Calculated properties

| Crystal | Space group | System | lab value | Theory | Remark | Result |
|---|---|---|---|---|---|---|
| MgCd$_5$Te$_6$ | R3, #146 | In-for-Cd substitution (site 1 of 3), site fraction 1/10 | - | r2SCAN meta-GGA | - | theoretical maximum gap around the Fermi energy 1.187 eV; theoretical gap between the highest occupied and lowest unoccupied levels 0.000 eV |
| Sc$_4$C$_3$ | I-43d, #220 | Mn-for-Sc substitution, site fraction 1/16 | - | HSE06 hybrid DFT | - | theoretical maximum gap around the Fermi energy 0.644 eV; theoretical gap between the highest occupied and lowest unoccupied levels 0.000 eV; total spin moment per cell 4 μB; maximum local spin moment 3.678 μB |
| BaLaAgS$_3$ | Cmcm, #63 | - | - | HSE06 hybrid DFT | - | theoretical maximum gap around the Fermi energy 2.693 eV; theoretical gap between the highest occupied and lowest unoccupied levels 2.693 eV |
| Tl$_3$Cu$_3$Ta$_2$S$_8$ | P1, #1 | Zn-for-Cu substitution (site 2 of 2), site fraction 1/6 | - | HSE06 hybrid DFT | - | theoretical maximum gap around the Fermi energy 2.576 eV; theoretical gap between the highest occupied and lowest unoccupied levels 0.000 eV |
| Ca$_3$MgO$_4$ | Pmmm, #47 | Li-for-Mg substitution, site fraction 1/4 | - | HSE06 hybrid DFT | doubtful: the run may have ended in a false, metastable or unconverged electronic or spin state | theoretical maximum gap around the Fermi energy 5.687 eV; theoretical gap between the highest occupied and lowest unoccupied levels 0.000 eV; total spin moment per cell 0.250 μB; maximum local spin moment 0.087 μB |
| CdCN2 | R-3m | As substituting for Cd, 1 in 8 | - | HSE06 hybrid DFT | - | theoretical maximum gap around the Fermi energy 2.606 eV; theoretical gap between the highest occupied and lowest unoccupied levels 0.000 eV |
| SrY$_2$O$_4$ | Fd-3m, #227 | In-for-Y substitution, site fraction 1/8 | undoped SrY2O4 (Pnma): band gap 6.1 eV (vacuum-ultraviolet reflectance) | HSE06 hybrid DFT | - | theoretical maximum gap around the Fermi energy 4.773 eV; theoretical gap between the highest occupied and lowest unoccupied levels 4.773 eV |
| TiS$_2$ | I4$_1$/amd, #141 | Ce-for-Ti substitution, site fraction 1/8 | TiS2 (P-3m1): band gap 0.3 eV (give or take 0.1, an indirect gap, at an unstated temperature, by angle-resolved photoemission, on a nearly stoichiometric sample) | HSE06 hybrid DFT | - | theoretical maximum gap around the Fermi energy 0.626 eV; theoretical gap between the highest occupied and lowest unoccupied levels 0.626 eV |
| Ga$_4$NP$_2$As | Pmm2, #25 | neutral antisite P on the N sublattice, 32 atoms/cell | - | AM05 | - | theoretical maximum gap around the Fermi energy 0.289 eV; theoretical gap between the highest occupied and lowest unoccupied levels 0.289 eV |
| ordered Mg$_{0.125}$Cd$_{0.75}$Zn$_{0.125}$Se | P-42m, #111 | - | - | r2SCAN meta-GGA | - | theoretical maximum gap around the Fermi energy 1.376 eV; theoretical gap between the highest occupied and lowest unoccupied levels 1.376 eV |
| ZrS$_3$ | P2$_1$/m, #11 | Mg-for-Zr substitution, site fraction 1/8 | undoped ZrS3 (monoclinic, P21/m): optical gap 2.17 eV (single crystal, optical transmission) | r²SCAN0 | doubtful | theoretical maximum gap around the Fermi energy 2.015 eV |
| CuMoO$_4$-III | - | - | - | HISS | not the ground state | theoretical maximum gap around the Fermi energy 3.600 eV; theoretical gap between the highest occupied and lowest unoccupied levels 3.600 eV; maximum local spin moment 0.802 μB |